r2SCAN+rVV10 gives triclinic TiCl3 (P-1) a mean atomic volume of 25.6 Å³/atom. In experiments on TiCl3 (R-3), the volume is 24.04 Å³/atom (diffraction). r²SCAN gives tetragonal Co4SiP (P4/mmm) a mean atomic volume of 11.5 Å³/atom. r²SCAN predicts that tetragonal Li2BaS2 (I4/mmm) has a ΔEf of -1.85 eV/atom. r²SCAN predicts that orthorhombic CeIrAl4 (Cmcm) has a ΔEf of -0.72 eV/atom. r2SCAN+rVV10 gives orthorhombic KCaBr3 (Pnma) a volumetric mass density of 3.27 g cm⁻³, a ΔE vs. competing phases of 9 meV atom⁻¹ and a cohesive energy Ec of 3.71 eV/atom. r2SCAN+U predicts that rhombohedral AlCrO3 (R-3) has a mean atomic volume of 9.1 Å³/atom. r²SCAN predicts that orthorhombic PdSb2 (Pnnm) has a mean atomic volume of 23.9 Å³/atom. In the lab, PdSb2 (Pa-3) shows a volume of 22.45 Å³/atom (diffraction). r2SCAN+rVV10 predicts that orthorhombic Ca2CdSb2 (Cmc2_1) has a volumetric mass density of 4.94 g cm⁻³, a ΔE vs. competing phases of -35 meV atom⁻¹ and a cohesive energy Ec of 3.23 eV/atom. r²SCAN gives monoclinic Li5In (C2/m) a mean atomic volume of 18.5 Å³/atom. r2SCAN+U predicts that CsFeO2 (Ima2) has a computed minimum direct band gap of 3.71 eV. r2SCAN+rVV10 predicts that tetragonal HfBe12 (I4/mmm) has a volumetric mass density of 4.11 g cm⁻³, a ΔE vs. competing phases of 28 meV atom⁻¹, a cohesive energy Ec of 4.27 eV/atom and a density of states at the Fermi level of 0.19 per eV per atom. GGA-PBE gives Na3Y3I4Br8 (P2/m) a magnetic moment of 0.00 μB/atom. a study of an altermagnet's splitting in HSE06 (with r2SCAN+U's k-mesh correction) predicts that brownmillerite-type Ca2Fe2O5 (remark: from a coarse k-mesh) has an average altermagnetic splitting ⟨ΔE⟩ from HSE06 of 0.009 eV. the learned potential PET-OMATPES, at its own relaxed structure and not DFT's gives tetragonal BaU2Sb2As2 (P4/nmm) a volume V after geometry optimisation with a machine-learned force field of 31.72 Å³/atom, a ML-potential energy of formation for structures optimised with the same potential of -0.887 eV/atom and a ΔE_MLIP vs. competing phases (all phases MLIP-relaxed) of 190 meV atom⁻¹. r²SCAN gives monoclinic MgGe2F6 (P2_1/c) a mean atomic volume of 18.4 Å³/atom. r²SCAN gives tetragonal NaTl2 (I4/mmm) a ΔEf of -0.13 eV/atom. r2SCAN+U predicts that LuPaF8 (P-42m) has a volumetric mass density of 7.28 g cm⁻³. r²SCAN predicts that monoclinic Bi6O11 (C2) (nonmagnetic calculation) has a volumetric mass density of 8.93 g cm⁻³ and a cohesive energy Ec of 3.73 eV/atom. vdW-DF3-opt2 predicts that trigonal K3AuSn2O3 (P-3m1) has a mean atomic volume of 23.7 Å³/atom. r2SCAN's bands with HSE06's correction to the gap (with spin-orbit coupling) gives Na2GeB3 (R-3m) (temperature: 300, doping: 20) a computed CBM − VBM energy difference with spin-orbit interaction (negative for overlap) of 1.66 eV. r²SCAN predicts that MnTi4N5 (I4/m) has a mean atomic volume of 9.5 Å³/atom. r2SCAN+rVV10 predicts that trigonal PbGeO3 (P-31c) has a magnetic moment of 0.00 μB/atom. GGA-PBE predicts that OsSbTe (P21/c) has a volumetric mass density of 10.64 g cm⁻³, a ΔE vs. competing phases of 10 meV atom⁻¹ and a cohesive energy Ec of 4.57 eV/atom. As measured, it has a density of 10.96 g/cm³ (arsenopyrite type, 298 K, X-ray density). r²SCAN predicts that monoclinic Si2O3(SO4) (C2) has a r2SCAN-calculated ε_inf of 2.31.